Computed values

LDA gives hexagonal KBrCl2 (P6_3/mmc) a volume of 36.9 Å³ per atom.

LDA gives tetragonal ordered Mg0.5Zn0.5Se (P-4m2) (1 + 1 superlattice) a volume of 23.3 Å³ per atom.

GGA-PBEsol gives orthorhombic ordered Si0.5Ge0.5 (Iba2) a volume of 19.3 Å³ per atom.

LDA gives PbZn4S4Te (R3m) a volume of 22.5 Å³ per atom.

EAM (force field) gives hexagonal CuPd (P-6m2) a volume of 13.6 Å³ per atom. In experiments on CuPd (Pm-3m), the volume is 13.34 Å³/atom (diffraction).

PET-OMat-S (machine-learned potential) predicts that monoclinic Ga2In2AsSb2P (Pm) has a volume of 29.0 Å³ per atom.

HSE predicts that rhombohedral PdZr2N (R3m) has a volume of 15.5 Å³ per atom.

GGA-PBEsol gives monoclinic AlAgSe2O8 (C2/m) a volume of 13.1 Å³ per atom.

CHGNet 0.3.0 (machine-learned potential) predicts that monoclinic Au2Pt (C2/m) (-2.4% uniaxial strain along [100]) has a volume of 17.3 Å³ per atom.

MS-B86bl gives cubic Ga2Al (Fd-3m) a volume of 17.8 Å³ per atom.

MACE-MPA-0 (machine-learned potential) gives cubic InBa3O (Pm-3m) a volume of 33.9 Å³ per atom.

r2SCAN+rVV10 predicts that tetragonal NiCo2Ti (P4/mmm) (remark: doubtful) has a volume of 11.4 Å³ per atom.

EAM (force field) gives trigonal Pd2Pt3 (P-3m1) a volume of 14.9 Å³ per atom.

PET-MAD-S 1.6 (machine-learned potential) predicts that orthorhombic TaLaO4 has a volume of 13.6 Å³ per atom. As measured, it has a volume of 13.61 Å³/atom (diffraction).

PET-OMat-S (machine-learned potential) gives orthorhombic SnAg2S2Te (Imm2) a volume of 27.9 Å³ per atom.

PET-MAD-S 1.6+D3(BJ) (machine-learned potential) predicts that Ba2ZrSnO6 (Fm-3m) (at 4 GPa) has a volume of 14.0 Å³ per atom.

r²SCAN predicts that orthorhombic GeS2 (Fdd2) has a volume of 28.0 Å³ per atom. In experiments on it, the volume is 24.82 Å³/atom (diffraction).

PET-MAD-S 1.6 (machine-learned potential) predicts that Y2ScInN4 (P4/mmm) has a volume of 13.4 Å³ per atom.

GGA-PBEsol gives cubic Pt3Ru (Pm-3m) a volume of 14.6 Å³ per atom.

r²SCAN predicts that tetragonal Zn2GeTe4 (I-42m) (-1.5% uniaxial strain along [100]) has a volume of 30.8 Å³ per atom.

MACE-MPA-0 (machine-learned potential) gives hexagonal In2AuPtTi2 (P-6m2) a volume of 18.1 Å³ per atom.

GGA-PBEsol predicts that CuAu-ordered In0.5Ga0.5P (P-4m2) (-1% uniaxial strain along [001]) has a volume of 22.6 Å³ per atom.

MACE-MPA-0+D3(BJ) (machine-learned potential) gives SrCa3Cd2O6 (C2) a volume of 14.1 Å³ per atom.

HSE12s predicts that tetragonal HfGeSe4 (I4_1/a) (+2.4% uniaxial strain along [100]) has a volume of 22.7 Å³ per atom.